1. In2AlP3 (P3m1), +1% biaxial strain in the (11-20) plane: GFN1-xTB (tight binding) energy relative to the unstrained cell 1.770 meV/atom, mean in-plane stress, positive in tension 1.169 GPa
2. ordered K0.5Na0.5Br (P-3m1, trigonal): r²SCAN hole mass (harmonic mean over directions) 1.200 m_e
3. Cr3Ag4CdO8 (R-3m, rhombohedral): PBE+U volume 12 Å³ per atom
4. HfZrSiGe (Pmm2): GGA-PBE volume 19 Å³ per atom
5. YSc2Al2N5 (R3m, rhombohedral): GGA-PBE density 4.609 g/cm³, mean distance to the nearest neighbour 2.189 Å, lattice constant a 3.147 Å, lattice constant c 38.16 Å, mean distance from the Al site to its 6 nearest neighbours 2.140 Å
6. L12 TiPt3: MACE-MPA-0 (machine-learned potential) bulk modulus 251 GPa
7. boron nitride (P-6m2, hexagonal), +4.5% biaxial strain in the (0001) plane: rev-vdW-DF2 volume 10 Å³ per atom; vs experimental value: unstrained BN (F-43m): volume 5.91 Å³/atom (diffraction)
8. indium(III) fluoride (Pm-3m, cubic), -1.2% biaxial strain in the (001) plane: GGA-PBEsol volume 17 Å³ per atom; vs experimental value: unstrained InF3 (R-3c): volume 15.19 Å³/atom (diffraction)